Computed values

ordered Sn0.5Ge0.25Si0.25O2 in Pm, Al_Sn defect (site 2 of 2), 25% Al doping / HSE03 (remark: doubtful: the moment doesn't fit the electron count, so bands are partly filled on this k-mesh) / computed max. energy gap near EF: 2.870 eV / computed E_gap (HOMO-LUMO): 0.000 eV / net spin magnetic moment per cell: 0.513 μB / maximum local spin moment: 0.322 μB
CuP2 in P21/c, neutral P vacancy (5-fold site), 24-atom cell / mBJ / computed max. energy gap near EF: 0.822 eV / computed E_gap (HOMO-LUMO): 0.000 eV; vs lab value: undoped CuP2 (P21/c): band gap 1.51 eV (optical absorption edge at room temperature)
Y2Ge2O7 (yttrium pyrogermanate) in C2/m, Ti_Y defect, 1/6 substitution / GGA-PBEsol / computed max. energy gap near EF: 3.808 eV / computed E_gap (HOMO-LUMO): 0.044 eV
ordered Sn1.5GeSi0.5N4 in Pm, v_Sn^0 defect (site 1 of 3), supercell of 28 atoms / PBEsol0 / computed max. energy gap near EF: 2.209 eV / computed E_gap (HOMO-LUMO): 2.209 eV / net spin magnetic moment per cell: 4 μB / maximum local spin moment: 0.684 μB
ordered Ge0.5Si2.5N4 in Pm, C_N defect (site 1 of 8), 1/24 substitution / LDA / computed max. energy gap near EF: 2.756 eV / computed E_gap (HOMO-LUMO): 0.479 eV
normal spinel magnesium orthotitanate in Fd-3m, v_Ti^0 defect, supercell of 28 atoms / GGA-PBE (remark: doubtful) / computed max. energy gap near EF: 3.745 eV
ordered GaSe0.5S0.5 in P6_3mc, at a (0001) biaxial strain of -1.5% / PBE+D3(BJ) / computed max. energy gap near EF: 1.424 eV / computed E_gap (HOMO-LUMO): 1.424 eV
Zr2GeSiO8 in P-4m2 / GGA-PBE / computed max. energy gap near EF: 4.716 eV / computed E_gap (HOMO-LUMO): 4.716 eV